compound, space group, system, experiment, method, remark, result
Zr12In2BiPb, Fm-3, -, -, PBEsol, -, volume 22.0 Å³/atom
wolframite-type NiMoO₄, P2/c, -1% isotropic strain within the (001) plane, "unstrained NiMoO4 (C2/m): ordered moment 1.45 μB (for Ni, 1.5 K, neutron powder diffraction)", r2SCAN, -, maximum site-projected spin moment 1.629 Bohr magnetons; strain energy 2.131 meV per atom; mean in-plane stress σ_∥ (positive = tensile) -2.959 GPa
La₁₀Ag₈ZnAu, I4/mmm, -, -, PBEsol, -, electronic density of states near the Fermi level (within about 0.4 eV) 1.067 states/eV per atom
UPt₂Si₂, I4/mmm, -, UPt2Si2 (P4/nmm): volume 17.07 Å³/atom (diffraction), PBEsol, -, volume 16.5 Å³/atom
Ca₂AsI, P3m1, under +3.38% shear between [0001] and [11̄00], -, PBEsol, doubtful, average electron effective mass 0.74 mₑ
La₂Sc₃LuO₉, P3m1, -, -, SevenNet-0 (machine-learned potential), without LO-TO splitting, highest optical phonon frequency at Γ 677 cm⁻¹
LiLa2NbO6, P21/c, -2.4% biaxial strain in the (001) plane, -, r2SCAN, -, volume 12.5 Å³/atom
Y₅OSe₄, I4/m, -, -, MACE-MPA-0 (machine-learned potential), -, shear modulus (VRH average) 37.51 GPa; Hill-averaged Young's modulus 95.77 GPa; elastic modulus C11 148.6 GPa; elastic modulus C12 44.44 GPa; elastic modulus C13 20.50 GPa; elastic modulus C33 175.2 GPa
MnP-type IrSi, Pnma, +3% uniaxial strain along [010], unstrained IrSi (Pnma): volume 13.99 Å³/atom (diffraction), OFR2, -, volume 14.3 Å³/atom
Au₃PSSe₃, Cm, -, -, MN15, doubtful, theoretical minimum vertical band gap 3.081 eV
CB4Cl6O, R3m, at 1.5 GPa, -, rev-vdW-DF2, -, theoretical minimum vertical band gap 3.929 eV
CO₂, P4₂/mnm, -, -, evGW0@r2SCAN, -, theoretical minimum vertical band gap 11.65 eV
cubic Laves phase PuPt₂, -, -, -, PBEsol, -, B_0 187 GPa
RhNiAgIn₃, Amm2, -1% isotropic strain within the (001) plane, -, BEEF-vdW, doubtful, strain energy 1.812 meV per atom
ZrTaCrC, P6̄m2, -, -, r2SCAN, -, volume 14.9 Å³/atom
Al₇P₅Sb₂, R3m, -, -, optB88-vdW, -, theoretical band gap E_g 0.40 eV
W2Ir3Co3, Pm, -, -, MVS, -, electronic density of states near the Fermi level (within about 0.2 eV) 0.516 states/eV per atom; spin polarisation of the electronic states near the Fermi level -16.39 %; maximum site-projected spin moment 1.379 Bohr magnetons
HfNiSi₂, Pmn2₁, in the unit cell of NiPtSi₂, -, HISS+SOC, -, electronic density of states near the Fermi level (within about 0.2 eV) 0.192 states/eV per atom
ZnVO₃, R3̄, -, -, PET-OMat-S (machine-learned potential), -, B_0 160 GPa
La₄CuPdSn₈, Cm, -, -, r2SCAN, -, a-axis lattice constant 9.068 Å; unit-cell parameter b 9.005 Å; unit-cell edge length c 9.587 Å; density 7.315 g cm⁻³; average nearest-neighbor distance ⟨d_NN⟩ 2.868 Å; lattice angle β of the conventional cell 103.7 °
YNbS4, I41/a, -, -, MACE-MPA-0+D3(BJ) (machine-learned potential), without LO-TO splitting, highest optical phonon frequency at Γ 361 cm⁻¹
MnCdZn₂, I4/mmm, -, -, HSE06, -, electronic density of states near the Fermi level (within about 0.4 eV) 0.292 states/eV per atom; maximum site-projected spin moment 4.203 Bohr magnetons
Zr₇In, Cmmm, under 3 GPa pressure, -, SevenNet-l3i5 (machine-learned potential), -, volume 22.3 Å³/atom
Mg₄BC, P3m1, -, -, TM, -, electronic density of states near the Fermi level (within about 0.4 eV) 0.287 states/eV per atom